{"formula": "TiTa2", "sg": "Cmcm", "xc": "DFT-PBEsol", "Debye temperature from elastic wave velocities [K]": 195.3}
{"formula": "PdAuSnSb", "sg": "P3m1, no. 156", "xc": "DFT-PBEsol", "Debye temperature from elastic wave velocities [K]": 204.0}
{"formula": "PtCd", "sg": "P4/mmm, no. 123", "xc": "DFT-PBEsol", "Debye temperature from elastic wave velocities [K]": 253.5}
{"formula": "ordered Cd0.5Zn0.5S", "sg": "P-4m2, no. 115", "xc": "DFT-PBEsol", "Debye temperature from elastic wave velocities [K]": 275.0}
{"formula": "ZrVC2", "sg": "P4/mmm, no. 123", "xc": "DFT-PBEsol", "Debye temperature from elastic wave velocities [K]": 793.2}
{"formula": "Ge2SiC", "sg": "P-4m2, no. 115", "xc": "DFT-PBEsol", "Debye temperature from elastic wave velocities [K]": 516.6}
{"formula": "TiCuAl2", "sg": "P4/mmm, no. 123", "xc": "DFT-PBEsol", "Debye temperature from elastic wave velocities [K]": 530.6}
{"formula": "Na4HI3", "sg": "Pm-3m, no. 221", "xc": "DFT (LDA)", "Debye temperature from elastic wave velocities [K]": 194.8}
{"formula": "NbMoCN", "sg": "P3m1, no. 156", "xc": "DFT (r2SCAN)", "Debye temperature from elastic wave velocities [K]": 731.4}
{"formula": "Au", "experiment": "Debye temperature = 170 K (3-layer polytype, calorimetric, Debye curve fitted where Cm = half of 3R)", "xc": "DFT-PBE", "Debye temperature from elastic wave velocities [K]": 147.7}
{"formula": "GaAl2PN2", "sg": "Cm, no. 8", "xc": "PET-OMAD-S (machine-learned potential)", "Debye temperature from elastic wave velocities [K]": 635.4}
{"formula": "Rb2BrF", "sg": "P4/mmm", "xc": "DFT-PBEsol", "Debye temperature from elastic wave velocities [K]": 166.6}
{"formula": "ZnTe", "experiment": "Debye temperature = 219.3 K (calorimetric, extrapolated to 0 K)", "xc": "DFT-PBEsol", "Debye temperature from elastic wave velocities [K]": 224.9}
{"formula": "NaHg2", "sg": "P6/mmm, no. 191", "xc": "DFT-PBEsol", "Debye temperature from elastic wave velocities [K]": 134.4}
{"formula": "hcp Cd", "sg": "P63/mmc", "experiment": "Debye temperature = 209 K (A3)", "xc": "DFT (r2SCAN)", "remark": "doubtful: it relaxed to a cell whose proportions differ from the given one's by over 8%", "Debye temperature from elastic wave velocities [K]": 175.0}
{"formula": "chalcopyrite GaAlAs2", "sg": "I-42d", "xc": "DFT (r2SCAN)", "Debye temperature from elastic wave velocities [K]": 372.6}
{"formula": "ordered Ta0.5Nb0.5", "sg": "Pm-3m, no. 221", "experiment": "Ta0.5Nb0.5 (alloy, Im-3m): Debye temperature = 260 K (calorimetric, low-temperature specific heat)", "xc": "PW91", "Debye temperature from elastic wave velocities [K]": 246.2}
{"formula": "wurtzite GaN", "sg": "P63mc", "case": "-2.25% biaxial strain in the (0001) plane", "experiment": "unstrained GaN (P63mc): Debye temperature = 600 K (298 K)", "xc": "DFT-PBEsol", "Debye temperature from elastic wave velocities [K]": 616.8}
{"formula": "marcasite-type OsP2", "sg": "Pnnm, no. 58", "xc": "DFT-PBEsol", "Debye temperature from elastic wave velocities [K]": 558.7}
{"formula": "NbRh", "sg": "P4/mmm", "xc": "DFT (LDA)", "Debye temperature from elastic wave velocities [K]": 397.8}
{"formula": "Ga3PSb2", "sg": "Imm2, no. 44", "xc": "PET-OMAD-S (machine-learned potential)", "Debye temperature from elastic wave velocities [K]": 278.0}
{"formula": "ordered In0.25Ga0.5Al0.25As", "sg": "I-42m, no. 121", "xc": "DFT-PBEsol", "Debye temperature from elastic wave velocities [K]": 311.8}
{"formula": "Ag2CuTi", "sg": "P3m1, no. 156", "xc": "DFT-PBEsol", "Debye temperature from elastic wave velocities [K]": 254.1}
{"formula": "orthorhombic FeS2", "experiment": "FeS2 (Pa-3): Debye temperature = 637 K (calorimetric, from liquid-helium-range heat capacity)", "xc": "DFT-PBEsol", "Debye temperature from elastic wave velocities [K]": 730.5}
{"formula": "HfCo2Si2", "sg": "I4/mmm, no. 139", "xc": "DFT-PBEsol", "Debye temperature from elastic wave velocities [K]": 502.2}
{"formula": "rock-salt YSe", "sg": "Fm-3m", "xc": "DFT-PBEsol", "Debye temperature from elastic wave velocities [K]": 280.1}
{"formula": "ordered MoSb0.5P0.5", "sg": "P-6m2, no. 187", "xc": "DFT (r2SCAN)", "Debye temperature from elastic wave velocities [K]": 453.6}
{"formula": "NiIr3", "sg": "P4/mmm", "xc": "DFT (LDA)", "Debye temperature from elastic wave velocities [K]": 441.3}
{"formula": "2H-Si0.5Ge0.5", "case": "(0001) plane strained biaxially by +3.6%", "xc": "DFT-PBEsol", "Debye temperature from elastic wave velocities [K]": 428.7}
{"formula": "GaBPSb", "sg": "P3m1, no. 156", "case": "-4.5% [0001] uniaxial strain", "xc": "DFT-PBEsol", "Debye temperature from elastic wave velocities [K]": 438.2}
{"formula": "zircon-type HfSiO4", "xc": "DFT-PBEsol", "Debye temperature from elastic wave velocities [K]": 600.7}
{"formula": "TiHfCN", "sg": "P4/mmm", "xc": "DFT (r2SCAN)", "Debye temperature from elastic wave velocities [K]": 679.8}